First-principles data

Q: What does r²SCAN give for B2 EuCd?
A: The volume is 29.8 Å³ per atom.

Q: What does r²SCAN give for LaRhGe (space group P21/c, #14)?
A: The volume is 22.0 Å³ per atom.

Task: estimate the r²SCAN result for La2CuZnO6 (space group R-3, #148).
Answer: volume 11.7 Å³ per atom

Task: estimate the r²SCAN result for LaAuZn2In (space group I-4m2, #119).
Answer: volume 21.4 Å³ per atom

Task: estimate the r2SCAN+U result for LiFeAlF6 (space group P42nm, #102).
Answer: volume 10.5 Å³ per atom

Q: What does r²SCAN give for Ti4Ru5Ge (space group P4/mmm, #123)?
A: The volume is 14.2 Å³ per atom.

Q: What does r2SCAN+U give for Zn2FeTa2O8 (space group C2/c, #15)?
A: The volume is 11.4 Å³ per atom.

Task: estimate the r2SCAN+rVV10 result for NbV2Te6 (space group C2/m).
Answer: volume 26.8 Å³ per atom

Q: What does r²SCAN give for La14ScSn (space group P4/mmm, #123)?
A: The volume is 34.9 Å³ per atom.

Task: estimate the r²SCAN result for Pr(HF)(BF4)2F (space group P21/m, #11).
Answer: volume 12.3 Å³ per atom

Q: What does r2SCAN+rVV10 give for CeHBr (space group R-3m)?
A: The volume is 23.4 Å³ per atom.

Task: estimate the r²SCAN result for CuAl2AsSe2 (space group I-4m2, #119).
Answer: volume 22.0 Å³ per atom

Task: estimate the r²SCAN result for Sc4SbAs2Se (space group P2/m, #10).
Answer: volume 21.7 Å³ per atom

When C4H4Br4O4Pb3 (Pbcn) is measured, the volume is 17.09 Å³/atom (298 K, diffraction).
Q: What does r2SCAN+rVV10 give for C4H4Br4O4Pb3 (space group Pbcn, #60)?
A: The volume is 16.8 Å³ per atom.

Q: What does r²SCAN give for LiP4N7 (space group C2/c)?
A: The volume is 10.3 Å³ per atom.

Task: estimate the r²SCAN result for LiSbP4O12 (space group C2/c, #15).
Answer: volume 12.6 Å³ per atom

Task: estimate the r²SCAN result for CaY3Pt4 (space group Pm, #6).
Answer: volume 22.2 Å³ per atom

Q: What does r²SCAN give for Ta5GaGe2 (space group I4/mcm, #140)?
A: The volume is 16.5 Å³ per atom.

Q: What does r²SCAN give for Y2FeIr4B4 (space group Fmmm, #69)?
A: The volume is 13.2 Å³ per atom.

Q: What does r2SCAN+rVV10 give for In6I3BrCl2 (space group C2/m, #12)?
A: The volume is 34.1 Å³ per atom.

Q: What does r²SCAN give for MgPt3Ga2 (space group P6/mmm, #191)?
A: The volume is 17.8 Å³ per atom.

Q: What does r2SCAN+U give for Fr3UBr6 (space group P21/c, #14)?
A: The volume is 48.1 Å³ per atom.

Q: What does r²SCAN give for Sr2Au9Bi (space group R-3m, #166)?
A: The volume is 21.7 Å³ per atom.

Measurements on K2PbO3 (P63/mcm) find a volume of 15.87 Å³/atom (diffraction).
Task: estimate the r²SCAN result for K2PbO3 (space group Pnma).
Answer: volume 18.4 Å³ per atom

Task: estimate the r²SCAN result for MgZnIn14 (space group P4/mmm, #123).
Answer: volume 25.1 Å³ per atom

Q: What does r²SCAN give for Mn2Pd9Bi (space group P4/mmm, #123)?
A: The volume is 15.6 Å³ per atom.

Q: What does r²SCAN give for LaRh2In (space group P63/mmc, #194)?
A: The volume is 20.8 Å³ per atom.

Q: What does r²SCAN give for Pd2PtCu (space group Cmmm, #65)?
A: The volume is 14.2 Å³ per atom.

Experiment gives ZnMoTeO6 (P21212) a volume of 13.16 Å³/atom (293 K, diffraction).
Task: estimate the r2SCAN+rVV10 result for ZnMoTeO6 (space group P21212, #18).
Answer: volume 12.9 Å³ per atom

Task: estimate the r²SCAN result for Sc2RhB6 (space group Pbam, #55).
Answer: volume 9.5 Å³ per atom

Q: What does r2SCAN+U give for CaMg6NiO8 (space group P4/mmm, #123)?
A: The volume is 9.9 Å³ per atom.

Q: What does r²SCAN give for Ta3Rh (space group Pm-3n, #223)?
A: The volume is 17.0 Å³ per atom.